Computed values

formula; space group; theory; remark; result; observed
BaNi2Cl6; P-1, #2; r²SCAN+U; -; calculated smallest direct band-gap energy Eg,dir 3.30 eV; -
holmium oxybromide; R-3m, #166; HSE06 hybrid DFT; 4f levels left out; calculated smallest direct band-gap energy Eg,dir 5.28 eV; -
Sr3RuO5; P4/mbm, #127; HSE06 hybrid DFT; -; "calculated smallest direct band-gap energy Eg,dir 1.40 eV; density 5.63 g/cm3"; -
brown phase BaNd2CuO5; -; HSE06 hybrid DFT; 4f levels left out; calculated smallest direct band-gap energy Eg,dir 3.85 eV; -
ZrSnS4; Pmn21, #31; r²SCAN+rVV10; -; calculated smallest direct band-gap energy Eg,dir 0.65 eV; -
vanadium monoxide; P63/mmc, #194; r²SCAN+U; -; calculated smallest direct band-gap energy Eg,dir 2.54 eV; -
MgCO3·5H2O; P-1, #2; r²SCAN+rVV10; -; calculated smallest direct band-gap energy Eg,dir 5.28 eV; -
Mn2MoO6; P-1, #2; r²SCAN+U; -; calculated smallest direct band-gap energy Eg,dir 1.35 eV; -
CeYPaO6; Imm2; r2SCAN meta-GGA; -; calculated smallest direct band-gap energy Eg,dir 2.40 eV; -
NiGe2O5; P21/c; r²SCAN+U; -; calculated smallest direct band-gap energy Eg,dir 2.61 eV; -
Pr2MgCrO6; P-1, #2; HSE06 hybrid DFT; 4f levels left out; calculated smallest direct band-gap energy Eg,dir 2.50 eV; -
W4ON5; Cm, #8; HSE06 hybrid DFT; -; "calculated smallest direct band-gap energy Eg,dir 0.52 eV; density 12.45 g/cm3"; -
SrFe2SiO5; P-1; r²SCAN+U; -; calculated smallest direct band-gap energy Eg,dir 1.39 eV; -
In2AlO4; Cmcm, #63; r2SCAN meta-GGA; -; calculated smallest direct band-gap energy Eg,dir 1.55 eV; -
RbSrI3; Cmcm, #63; HSE06 hybrid DFT; -; calculated smallest direct band-gap energy Eg,dir 4.84 eV; -
CaBe2As2; P-3m1, #164; HSE06 hybrid DFT; -; calculated smallest direct band-gap energy Eg,dir 2.10 eV; -
YMo2N5; P4212; r2SCAN meta-GGA; -; calculated smallest direct band-gap energy Eg,dir 0.91 eV; -
Fe2TcO5; P-3c1, #165; HSE06 hybrid DFT; -; "calculated smallest direct band-gap energy Eg,dir 2.37 eV; density 5.86 g/cm3; energy relative to the most stable decomposition products 33 meV/atom"; -
InGeRuO6; P312, #149; HSE06 hybrid DFT; -; calculated smallest direct band-gap energy Eg,dir 2.25 eV; -
vanadium(V) oxide; C2/m, #12; HSE06 hybrid DFT; -; calculated smallest direct band-gap energy Eg,dir 3.31 eV; V2O5 (Pmmn): smallest direct gap = 2.3 eV (powder, diffuse reflectance)
CsCaCl3F18; P3; HSE06 hybrid DFT; -; calculated smallest direct band-gap energy Eg,dir 4.73 eV; -
Hg4SiO4; P-421c, #114; r²SCAN+rVV10; -; calculated smallest direct band-gap energy Eg,dir 2.35 eV; -
AlBO3; P21/c; HSE06 hybrid DFT; -; calculated smallest direct band-gap energy Eg,dir 8.32 eV; -
GaTiO3; C2, #5; r²SCAN+U; -; calculated smallest direct band-gap energy Eg,dir 1.54 eV; -
Li2FeF4; I41/amd, #141; r²SCAN+U; -; calculated smallest direct band-gap energy Eg,dir 3.13 eV; -
HgAuBr3; Cm, #8; HSE06 hybrid DFT; -; calculated smallest direct band-gap energy Eg,dir 2.97 eV; -
Cu2ZnO2; Pna21, #33; r2SCAN meta-GGA; -; calculated smallest direct band-gap energy Eg,dir 0.76 eV; -
Ge2O(BO3)2; C2; HSE06 hybrid DFT; -; calculated smallest direct band-gap energy Eg,dir 6.52 eV; -
aluminum tungstate; Pbcn, #60; r²SCAN+U; -; calculated smallest direct band-gap energy Eg,dir 5.16 eV; -
CsKCu4F12; I-4m2, #119; r2SCAN meta-GGA; -; calculated smallest direct band-gap energy Eg,dir 0.17 eV; -
Sc4InN5; I4/mmm, #139; r2SCAN meta-GGA; -; calculated smallest direct band-gap energy Eg,dir 1.42 eV; -
NaFeGa4O8; Pm, #6; r²SCAN+U; -; calculated smallest direct band-gap energy Eg,dir 2.71 eV; -